Co₂NiCu [No. 25]
functional: PW91
density of states N(E) averaged over approximately EF ± 0.4 eV: 1.102 states/eV per atom
degree of spin polarisation around EF: -67.57 %
largest local spin magnetic moment μ_spin: 1.671 Bohr magnetons

Ta2O5 [Pmmn], (010) surface, 13.1 Å film
functional: optB86b-vdW
electron affinity: 4.8 eV
observed: Ta2O5 (phase not stated): electron affinity 3.3 eV

ordered HfS₀.₅Se₁.₅ [No. 6], sheet, 2 layers
functional: rev-vdW-DF2
hole conductivity effective mass (directional harmonic mean): 0.189 m_0

(112̄0) MgPb₃ surface [No. 187], 7.0 Å film
functional: GGA-PBE
γ_surf: 0.3 J/m²

Mo, (111) film, about 10 Å thick, with Ag for the outermost Mo
functional: r²SCAN
E_vac − EF: 4.0 eV

SnGeN2 [Ima2], (010) surface, 11.5 Å film
functional: GGA-PBEsol
electron affinity: 3.9 eV

willemite-II Si3N4 [I-43d], C substituting for N, 1 in 16
functional: rSCAN
largest local spin magnetic moment μ_spin: 0.386 Bohr magnetons

TiSSe [No. 156], sheet, 2 layers
functional: LDA
remark: doubtful
E_vac − EF: 5.8 eV

GeSiN2O [P21], (001) surface, 14.4 Å film
functional: HSE06
electron affinity: 3.2 eV

(101̄0) ZnO surface, 11.4 Å film
functional: WC
valence band maximum below the vacuum level: 5.8 eV
observed: ionisation energy 7.82 eV ((10-10) face)

NaLiB₂O₄ [No. 7]
functional: HSE06
computed Eg: 6.7 eV

TaNbO5 [Pmm2], N substituting for O (site 3 of 6), 10% N
functional: GGA-PBEsol
net μ_spin per cell: 1 Bohr magnetons